Task: estimate the r2SCAN result for quadruple perovskite SmCu3Fe4O12.
Answer: cell volume per atom 9.7 Å3/atom
As measured, it has a volume of 9.88 Å³/atom (300 K, diffraction).

Task: estimate the r2SCAN result for La2C2F (C2/m).
Answer: crystallographic density D_x 6.04 g cm⁻³, energy above the convex hull of competing phases 11 meV per atom, cohesion energy 6.24 eV/atom and total DOS at the Fermi energy 0.34 per eV per atom

Task: estimate the derived from HSE06, and from the study of doping limits (r2SCAN+rVV10, against HSE06's band edges) result for Ta2PdS6 (C2/m, No. 12).
Answer: Fermi energy range ΔE_F between the two doping limits 1.63 eV

Task: estimate the r2SCAN, against HSE06's band edges result for interstitial Fe in Zn3Mo2O9 (P21/m).
Answer: donor ionization energy ΔE_D from the conduction band edge 0.73 eV, defect acceptor level above the valence band edge 4.03 eV and min(E_T − E_V, E_C − E_T) for the deepest defect level 1.91 eV

Task: estimate the r2SCAN+rVV10 result for CuGeAsS (Pca21).
Answer: cell volume per atom 19.8 Å3/atom

Task: estimate the r2SCAN+rVV10 result for PdSiS3 (C2/m).
Answer: net magnetic moment μ 0.00 μ_B/atom

Task: estimate the r2SCAN+rVV10 result for a (100)-oriented Ag2BeSnTe4 surface (I-4, No. 82) (remark: perhaps lowered by a distortion).
Answer: surface energy 0.56 J/m²

Q: What does HSE06 give for La3YTi4O14 (R-3m)?
A: The computed electronic band gap is 4.52 eV.